| compound | space group | system | functional | B_0 [GPa] | experimental value |
|---|---|---|---|---|---|
| lutetium copper oxide (LuCuO3) | P2_12_12, orthorhombic | - | r²SCAN+U | 162 | - |
| AgMgCdInTe4 | I-4 | - | r²SCAN+rVV10 | 42 | - |
| ferroferric oxide | P2/m, monoclinic | - | r²SCAN+U | 171 | Fe3O4 (magnetite, inverse spinel, Fd-3m): bulk modulus 180 GPa (single crystal, isothermal, X-ray diffraction compression) |
| phosphorus pentasulfide | R3, rhombohedral | - | r²SCAN+D4 | 6 | - |
| lithium nickel copper nitride (Li6Ni2CuN3) | R-3, rhombohedral | - | DFT-PBEsol | 81 | - |
| CuPt-type GaSb0.5As0.5 | - | - | r²SCAN+rVV10 | 63 | - |
| Zr4V5Mo3 | P-6m2 | - | DFT-PBEsol | 171 | - |
| B12BeN2 | R-3m, rhombohedral | - | r²SCAN+rVV10 | 250 | - |
| niobium sulfide (Nb3S4) | C2/m, monoclinic | - | r²SCAN+rVV10 | 115 | - |
| magnesium zirconium vanadium germanide (MgZrV2Ge2) | I4mm, tetragonal | - | DFT-PBEsol | 127 | - |
| Ti3Mo | Immm | - | DFT (r2SCAN) | 135 | - |
| chalcopyrite BeCN2 | I-42d, tetragonal | - | DFT (r2SCAN) | 332 | - |
| calcium carbonate | P2_12_12_1, orthorhombic | - | DFT (r2SCAN) | 103 | CaCO3 (calcite, R-3c): bulk modulus 73.3 GPa (298 K, adiabatic, isotropic average) |
| Mn-Ru-Ga compound MnRuGa6 | Cmmm, orthorhombic | - | DFT (r2SCAN) | 105 | - |
| Li3NiMnGaMo2O8 | C222 | - | r²SCAN+U | 151 | - |
| As4Ba2Si | I-42d, tetragonal | - | r²SCAN+rVV10 | 48 | - |
| MnGeN2 | Pna21 | - | DFT (r2SCAN) | 167 | - |
| manganese cobalt boride (MnCoB) | Pnma, orthorhombic | - | DFT (r2SCAN) | 201 | - |
| Co2NiB2 | C2/m | - | DFT (r2SCAN) | 264 | - |
| diamond-cubic germanium | - | - | DFT (r2SCAN) | 71 | bulk modulus 74 GPa (ultrasonic transit times to 6 GPa) |
| N2TeTh2 | I4/mmm, tetragonal | - | r²SCAN+rVV10 | 87 | - |
| BBeH2O5Y | P2_1, monoclinic | - | r²SCAN+rVV10 | 145 | - |
| CrPd5Ag4 | R-3m | - | DFT (r2SCAN) | 141 | - |
| magnesium titanium vanadium nitride (Mg4Ti3VN8) | R-3m, rhombohedral | - | DFT-PBEsol | 215 | - |
| Gd3Y5O12 | P1 | - | DFT (r2SCAN) | 146 | - |
| rock-salt SrTe | Fm-3m | - | r²SCAN+rVV10 | 37 | bulk modulus 40 GPa |
| B2 RuV | Pm-3m, cubic | no spin | DFT (r2SCAN) | 272 | - |
| tetragonal barium peroxide | - | - | DFT (r2SCAN) | 77 | bulk modulus 105 GPa |
| ordered AuGe0.5Si0.5P | P1, triclinic | - | r²SCAN+rVV10 | 102 | - |
| lutetium manganese silicide (LuMnSi) | Pnma, orthorhombic | - | DFT (r2SCAN) | 92 | - |
| cobalt ruthenium arsenide (CoRuAs4) | P2/m, monoclinic | - | DFT (r2SCAN) | 149 | - |
| cobalt molybdenum sulfide (CoMo3S8) | P3m1, trigonal | - | DFT (r2SCAN) | 41 | - |